[DFT (r2SCAN)] RaSrNiWO6 (space group F-43m), N substituting for O, 1 in 24 (remark: not the ground state): a-axis length = 8.040 Å, average bond length at the dopant site (2 nearest neighbors) = 1.896 Å, relative variation of the volume per atom = -0.312 %
[hybrid DFT (HSE06)] ScTlSe2 (space group R-3m): a-axis length = 3.962 Å, c-axis length = 23.16 Å, density = 6.445 g/cc, average nearest-neighbor distance = 2.871 Å, Tl–neighbour distance averaged over the 6 closest atoms = 3.293 Å [lab value: a = 3.937, c = 23.194 Å (powder)]
[hybrid DFT (HSE06)] Zn2PN3 (space group Cmc21), Hg_Zn defect, x_Hg = 25%: a-axis length = 9.542 Å, b = 5.595 Å, c-axis length = 5.005 Å, average bond length at the dopant site (4 nearest neighbors) = 2.282 Å, relative variation of the volume per atom = 6.233 %
[hybrid DFT (HSE06)] RbK2BiI6 (space group R3), In_Bi defect, site fraction 1/4: a-axis length = 8.753 Å, c-axis length = 22.84 Å, average bond length at the dopant site (6 nearest neighbors) = 2.946 Å, relative variation of the volume per atom = -1.179 %
[DFT (r2SCAN)] Y4RuCu3 (space group P4/mmm): a-axis length = 3.437 Å, c-axis length = 13.86 Å, density = 6.563 g/cc, average nearest-neighbor distance = 2.966 Å, minimum nearest-neighbour distance = 2.942 Å
[DFT-PBEsol] K2TlSbCl6 (space group R3): a-axis length = 7.624 Å, c-axis length = 19.54 Å
[DFT-PBEsol] UIr2Si2 (space group I4/mmm), Sr_U defect, site fraction 1/6: a-axis length = 4.019 Å, c-axis length = 9.985 Å, average bond length at the dopant site (16 nearest neighbors) = 3.163 Å, relative variation of the volume per atom = 1.295 %
[r²SCAN+D3(BJ)] Nb2SSe3 (space group P-6m2), Sb substituting for Nb (site 1 of 3), 1 in 12: a-axis length = 3.466 Å, c-axis length = 25.47 Å, average bond length at the dopant site (6 nearest neighbors) = 2.720 Å, relative variation of the volume per atom = 2.406 %
[r²SCAN+D3(BJ)] ZrSnS3Te (space group Cm): a-axis length = 6.479 Å, b = 3.738 Å, c-axis length = 12.38 Å, density = 4.805 g/cc, average nearest-neighbor distance = 2.624 Å, Sn–neighbour distance averaged over the 6 closest atoms = 2.593 Å
[DFT (r2SCAN)] K2N2F (space group P-1): a-axis length = 3.785 Å, b = 3.956 Å, c-axis length = 7.240 Å
[DFT (r2SCAN)] CuRhGe (space group P-62m), Sn_Ge defect (next to 6 Cu and 3 Rh), site fraction 1/9: a-axis length = 6.642 Å, average bond length at the dopant site (9 nearest neighbors) = 2.659 Å, relative variation of the volume per atom = 1.711 %
[DFT (r2SCAN)] Sc3Ir2CoSn3 (space group P-62m): a-axis length = 7.573 Å, c-axis length = 3.264 Å